formula & space group & case & method & remark & result & observed \\
\hline
ethenetetracarbonitrile & P2_1/c & at 6 GPa & HSE06+D3 & - & maximum first-shell bond length around nitrogen 1.150 Å; relative volume change -24.35 % & - \\
InGa2Al2P5 & I-4m2 & -1.5% biaxial strain in the (001) plane & GFN1-xTB (tight binding) & - & energy relative to the unstrained structure 3.187 meV/atom; ⟨σ_∥⟩ (tension positive) -1.524 GPa & - \\
Ga2F3 & C2/m & at 8 GPa & DFT (PBEsol) & - & electron band mass 0.54 m0 & - \\
RbCrSe2O8 & P-3 & on the lattice of RbCrS2O8 & DFT (r2SCAN) & - & maximum spin magnetic moment on a single atom 2.827 μ_B & - \\
CaLu2O4 & Fd-3m & - & SevenNet-0 (machine-learned potential) & - & average volume per atom 15 Å^3/atom & CaLu2O4 (Pnma): volume = 13.29 Å³/atom (diffraction) \\
Mg2Hg3S4Se & I-4m2 & - & DFT (r2SCAN) & - & average volume per atom 25 Å^3/atom & - \\
MgMn3SeTe3 & Amm2 & - & DFT (r2SCAN) & not the ground state & ΔH_f -0.8 eV atom⁻¹ & - \\
Pd3Ga7 & Im-3m & - & SevenNet-l3i5 (machine-learned potential) & - & average volume per atom 18 Å^3/atom & - \\